silicon monophosphide, 2D form by PBE+D3(BJ) -> ionization potential 6.03 eV
tetragonal LaFeSi in P4/nmm, No. 129, (100) face, 16.2 Å film by DFT (PBEsol) (remark: doubtful) -> work function 3.23 eV [measured: LaFeSi (P4/nmm): work function = 3.2 eV (powder)]
orthorhombic YNiPt4 in Cmmm, No. 65 by PET-OMat-S (machine-learned potential) -> transverse speed of sound in a polycrystal 2.135 km/s, elastic Debye temperature 275.3 K
tetragonal Al2InGaSb4 in P-42m, No. 111 by DFT-LDA (remark: doubtful: the gap is so narrow that the bands may be inverted) -> hole mass (harmonic mean over directions) 0.064 m_e
rhombohedral AgInSTe in R3m, No. 160 by DFT (PBEsol) -> density of states within about 0.4 eV of the Fermi level 0.363 states/eV per atom
WMoS3Te in P3m1, I substituting for Te, 1 in 4 by optB88-vdW (remark: doubtful: it includes the strain energy of another functional's geometry) -> substitution energy 0.89 eV
triclinic SnSiGe2 in P1, No. 1, point defect v_Sn^0 (site 3 of 3), 24-atom cell, from the pure elements by MACE-MPA-0 (machine-learned potential) -> defect formation energy 1.54 eV
tetragonal CsKH2F4 in I422, No. 97, point defect Ba_K, 1 in 4 by SevenNet-0 (machine-learned potential) -> substitution energy -1.94 eV
D022 TaPd3 in I4/mmm, No. 139 by DFT-LDA (remark: doubtful: it includes the strain energy of another functional's geometry) -> energy of formation -0.49 eV per atom [measured: formation enthalpy = -144.4 kJ/mol (direct synthesis calorimetry at 1473 K)]
monoclinic RbInBr4 in P2_1/c, No. 14, (010) face, 3.6 Å film by PET-MAD-S 1.6+D3(BJ) (machine-learned potential) -> surface energy 0.25 J/m²
rhombohedral bismuth iodide in R-3, No. 148, 2D form, 2 layers by PET-OMAD-S+D3(BJ) (machine-learned potential) -> cleavage energy 0.37 J/m²
Nb in Im-3m by PW91 -> density of states within about 0.2 eV of the Fermi level 1.538 states/eV per atom, mean Fermi velocity 5.535 10⁵ m/s
Hf4SnGeSi2O16 in P-4m2, neutral Sn-on-Hf antisite (site 3 of 3), 24-atom cell, from the pure elements by TPSS (remark: doubtful: it includes the strain energy of another functional's geometry) -> defect formation energy 6.25 eV
monoclinic Rb3InS3 in C2/m, No. 12 by HSE06@PBE -> theoretical widest gap near the Fermi level 3.425 eV, theoretical gap between filled and empty levels 3.425 eV
niningerite (magnesium sulphide), (001) face, 10.4 Å film by r2SCAN meta-GGA -> surface energy 0.49 J/m²
trigonal Ni2AuInBi in P3m1, No. 156, (11-20) face, 4.4 Å film by DFT (PBEsol) -> mean distance to the nearest neighbour 2.576 Å, distance between the film's outermost nuclei 2.718 Å, shortest distance between two atoms 2.550 Å
tetragonal TiZrO4 in P4/nbm, No. 125 by DFT (PBEsol) -> energy of formation -3.32 eV per atom [measured: TiZrO4 (alloy, Pbcn): formation enthalpy = -2024 kJ/mol (298 K, oxide-melt solution calorimetry)]
tetragonal InAlN2 in I-42d, No. 122, (110) face, 4.9 Å film by BLYP -> theoretical band gap 0.77 eV [measured: Al0.5In0.5N (alloy, wurtzite, P63mc): optical gap = 2.56 eV (film, sputtered on sapphire, degenerate n-type 10^20-10^21 cm-3, Burstein-Moss shifted)]
trigonal Bi3Sb3Te4Se2 in P3m1, No. 156 by PBE+D3(BJ) -> lattice constant a 4.294 Å, lattice constant c 23.12 Å
tetragonal InAlSb2 in P-4m2, No. 115, point defect Ge_Sb, 1 in 16 by PET-MAD-S 1.6 (machine-learned potential) -> substitution energy 0.70 eV
rhombohedral WSSe in R3m, No. 160, 2D form, 3 layers by HSE06@PBE (remark: doubtful) -> electron affinity 4.82 eV
W4SeTe7 in Pm, neutral Te-on-W antisite (site 2 of 4), 24-atom cell, from the pure elements by rVV10 -> defect formation energy 2.60 eV
NbAlMo in P3m1, (11-20) surface, 11.3 Å film by DFT (PBEsol) -> mean distance to the nearest neighbour 2.651 Å, distance between the film's outermost nuclei 9.035 Å, shortest distance between two atoms 2.568 Å
trigonal Hg2ZnS2Se in P3m1, No. 156, (11-20) face, 4.2 Å film by HSE06 hybrid DFT -> ionization potential 6.33 eV
trigonal MgCdSe2 in P3m1, No. 156, (11-20) face, 6.5 Å film by DFT (PBE) -> electron affinity 3.80 eV
monoclinic In2Al8P5SbAs4 in Cm, No. 8 by MACE-MPA-0 (machine-learned potential) -> energy of formation -0.44 eV per atom
rhombohedral NaLiNb2O6 in R3, No. 146 by HSE06 hybrid DFT -> theoretical band gap 4.52 eV
triclinic ZrTiSi2O8 in P1, No. 1 by DFT (PBEsol) -> energy of mixing from TiSiO4 and ZrSiO4 in the C2 structure 4.174 meV/atom
rhombohedral InGaAl2O6 in R3, No. 146, point defect N_O (3-fold site), 16.7% N by HSE06@PBE (remark: doubtful) -> theoretical widest gap near the Fermi level 1.989 eV
monoclinic Si7Ge in Cm, No. 8, point defect v_Ge^0, 32-atom cell, Ge-rich by DFT (PBEsol) (remark: doubtful: the cell, or its vacuum, may be too small for this result) -> defect formation energy 2.68 eV
orthorhombic GaAlAs2 in Pmn2_1, No. 31, (100) face, 8.1 Å film by HSE06 hybrid DFT -> theoretical band gap 2.23 eV
hexagonal WMoS2Se2 in P-6m2, No. 187, point defect Mo_W^0, 24-atom cell by PBE+D3(BJ) -> mean outward shift of the defect site's first shell of neighbours -0.004 Å, largest shift of a host atom 0.005 Å